Simulation summary

AlGa<sub>3</sub>O<sub>6</sub> in #8; DFT-PBE; atomic volume: 10.7 Å³ per atom
NbSiC<sub>2</sub> in #186, scandium incorporated on the niobium sublattice (Sc<sub>Nb</sub>), 1 in 8; PET-MAD-S 1.6 (machine-learned potential); substitutional energy: -0.76 eV
YNbSe<sub>4</sub> in #10, 2D form, 3 layers; DFT (r2SCAN); work function: 5.93 eV
α-GeTe in R3m, (11-20) surface, 8.5 Å film; RPBE; ionisation energy: 4.76 eV
SrSnP in P4/nmm, (110) surface, 9.2 Å film; DFT (r2SCAN); calculated VBM–CBM gap: 0.00 eV; vs experiment: bulk SrSnP (P4/nmm): band gap 0 eV (a metal, no gap)
SnGeSeTe in #26; rev-vdW-DF2 (remark: doubtful); CBM effective mass: 0.17 m_e
Ti<sub>4</sub>CdAlC<sub>2</sub> in #187, zinc incorporated on the aluminum sublattice (Zn<sub>Al</sub>), 1 in 4; DFT-PBE; cell parameter a: 3.082 angstrom; c-axis lattice parameter: 14.18 angstrom; mean dopant–neighbour distance over the 12 closest atoms: 2.988 angstrom; atomic volume change ΔΩ/Ω<sub>0</sub>: 0.043 %
Ni (nickel), (0001)-cut slab, about 8 Å thick, with Fe for the outermost Ni; DFT-PBE; net spin moment: 1.53 Bohr magnetons per atom
Cd<sub>3</sub>Hg<sub>3</sub>Se<sub>2</sub>Te<sub>4</sub> in #1, neutral vacancy on the tellurium sublattice (V<sub>Te</sub>) (next to 3 Cd and 1 Hg), 24-atom cell, from the pure elements; DFT (LDA) (remark: doubtful: it includes the strain energy of another functional's geometry); formation energy E<sub>f</sub>: 2.28 eV
TiRuGe in #129, (001) slab, 18.2 Å film; DFT-PBE (remark: doubtful: it includes the strain energy of another functional's geometry); surface energy γ: 0.89 J/m^2
CoAuSb<sub>4</sub> in #10; DFT-PBE; calculated VBM–CBM gap: 0.00 eV
2H-niobium disulphide in #194, 2D form, 2 layers; optB88-vdW; work function: 6.39 eV
pyrite-type platinum dibismuthide in #205; DFT (r2SCAN); N(E) within ~0.4 eV of E<sub>F</sub>: 0.329 states/eV per atom
gamma-nickel(II) orthosilicate; DFT (r2SCAN) (remark: doubtful); maximum spin magnetic moment on a single atom: 1.661 Bohr magnetons; vs experiment: Ni2SiO4 (Pnma): ordered moment 2.03 μB (for Ni, 2 K, neutron powder diffraction)
CuInSnO4 in Imma; DFT (r2SCAN); heat of formation: -1.37 eV per atom
W<sub>2</sub>HfSnS<sub>8</sub> in #12; RPBE; calculated VBM–CBM gap: 0.00 eV